SnGeSe4 (space group P21/c), +1.6% uniaxial strain along [010] by DFT-PBEsol → volume per atom 25.9 A^3/atom
Co5PdGe2Si (space group Amm2), at 3 GPa by TPSS → total magnetic moment per atom 0.47 Bohr magnetons per atom
ZrTiVN<sub>3</sub> (space group #156), biaxially strained by -3% in the (11-20) plane, cell otherwise fixed by MACE-MPA-0 (machine-learned potential) → elastic strain energy 36.92 meV per atom, average in-plane stress (tensile positive) -21.61 GPa
Sr<sub>2</sub>TiN<sub>2</sub>Br<sub>2</sub> (space group #139), -0.8% [001] uniaxial strain by DFT-PBEsol → volume per atom 19.4 A^3/atom
LaNi<sub>2</sub>As<sub>2</sub> (space group #139) by MACE-MPA-0 (machine-learned potential) → volume per atom 17.4 A^3/atom
PbCaHf<sub>2</sub>O<sub>6</sub> (space group #123) by AM05 → calculated band gap 2.99 eV
chalcopyrite AgInSe2 (space group I-42d) by DFT-PBE → min. optical phonon freq. at Γ (imag. as negative) 29.15 1/cm
Pd<sub>8</sub>Ge<sub>3</sub>Si (space group #25), at 4 GPa by DFT (r2SCAN) → maximum first-shell bond length around palladium 2.886 Å, volume change -2.362 %
BaFeCO<sub>2</sub> (space group #123) by SevenNet-0 (machine-learned potential) → G<sub>H</sub> 45.15 GPa, VRH Young's modulus 119.6 GPa, C11 143.9 GPa, C12 115.6 GPa, C13 51.01 GPa, C33 319.8 GPa
PbSnBi2 (space group R3m) by DFT-PBE → E<sub>f</sub> 0.12 eV/atom
TiTaCo<sub>2</sub> (space group #25) by DFT-PBE → cell parameter a 2.812 Å, b 4.242 Å, lattice parameter c 4.608 Å, density ρ 10.47 g/cm^3, mean NN distance 2.524 Å
SnSi<sub>4</sub>Ge<sub>5</sub> (space group #8), -2% [001] uniaxial strain by SevenNet-0 (machine-learned potential) → volume per atom 22.9 A^3/atom
CdZnS<sub>2</sub> (space group #160), using the CdZnSe<sub>2</sub> cell parameters by PET-OMat-S (machine-learned potential) (remark: without LO-TO splitting) → maximum zone-center phonon frequency (no LO-TO splitting) 252 1/cm
NiPS3 (space group C2/m) by rev-vdW-DF2 → maximum site-projected spin moment 1.037 μB [expt.: ordered moment = 1.05 μB (for Ni, by neutron diffraction)]
NaScZn<sub>4</sub>As<sub>4</sub> (space group #10) by DFT (r2SCAN) (remark: doubtful: the gap is so narrow that the bands may be inverted) → direction-averaged hole mass m<sub>h</sub> (harmonic mean) 0.182 m₀
beta-Ti by DFT (r2SCAN) → cell parameter a 3.253 Å, density ρ 4.618 g/cm^3, mean NN distance 2.817 Å [expt.: a = 3.31 Å (β, bcc), density = 4.35 g/cm³ (β, high-temperature phase, first solid formed on freezing)]
SnCO<sub>4</sub> (space group #4) by PBE+D3 (remark: doubtful) → direction-averaged hole mass m<sub>h</sub> (harmonic mean) 4.061 m₀
TaMo (space group #221) by SevenNet-l3i5 (machine-learned potential) (remark: without LO-TO splitting) → maximum zone-center phonon frequency (no LO-TO splitting) 158 1/cm
SnGeSi<sub>2</sub>O<sub>8</sub> (space group #71), at 3 GPa by DFT-PBEsol → static relative permittivity 13.5
L10 NiCu by WC (remark: doubtful) → mean density of states in a window of roughly ±0.2 eV centred on E<sub>F</sub> 1.180 states/eV per atom
InAl<sub>4</sub>As<sub>4</sub>Sb (space group #44), +2.4% [100] uniaxial strain by DFT (LDA) → m<sub>e</sub>* 0.12 m₀
InGaTe<sub>2</sub> (space group #186) by PBE+D3(BJ) → volume per atom 32.4 A^3/atom
BaTaO<sub>3</sub> (space group #221) by SCAN → bulk elastic modulus 196 GPa
Fe<sub>2</sub>InO<sub>4</sub> (space group #166), -3% (0001) biaxial strain by DFT-PBEsol → calculated band gap 0.00 eV
GaAlNP (space group Pmc21) by RPBE+D3 → volume per atom 15.6 A^3/atom
MnCr<sub>2</sub>O<sub>4</sub> (space group #109), biaxially strained by +3% in the (100) plane, cell otherwise fixed by HSEsol → total magnetic moment per atom 0.00 Bohr magnetons per atom [expt.: unstrained MnCr2O4 (Fd-3m): saturation moment per atom = 0.176 μB]
Rb<sub>2</sub>Na<sub>2</sub>PCl (space group #166) by PET-OMat-S (machine-learned potential) → C11 16.90 GPa, C12 7.92 GPa, C13 4.42 GPa, C33 13.59 GPa, C44 -0.95 GPa
galena (PbS) (space group #225) by DFT-PBE → volume per atom 27.5 A^3/atom [expt.: volume = 25.98 Å³/atom (200 K, diffraction)]
ScGe<sub>2</sub>SbTe<sub>5</sub> (space group #156), +1.5% (0001) biaxial strain by rev-vdW-DF2 → direction-averaged hole mass m<sub>h</sub> (harmonic mean) 0.131 m₀, elastic strain energy 3.145 meV per atom, average in-plane stress (tensile positive) 1.163 GPa
Ga<sub>3</sub>B<sub>3</sub>N<sub>5</sub>As (space group #156), biaxially strained by -2.4% in the (0001) plane, cell otherwise fixed by r²SCAN+D4 (remark: doubtful) → mean density of states in a window of roughly ±0.4 eV centred on E<sub>F</sub> 0.109 states/eV per atom
Pt<sub>5</sub>InAl (space group #123) by DFT-PBEsol → volume per atom 16.0 A^3/atom
CuGaS<sub>2</sub> (space group #123), +3% [001] uniaxial strain by DFT-PBEsol → cell parameter a 3.505 Å, lattice parameter c 5.058 Å, density ρ 5.274 g/cm^3, mean NN distance 2.479 Å, minimum first-shell distance around Ga 2.479 Å, maximum first-shell bond length around gallium 2.529 Å [expt.: unstrained CuGaS2 (gallite, I-42d): density = 4.35 g/cm³ (calculated from X-ray cell)]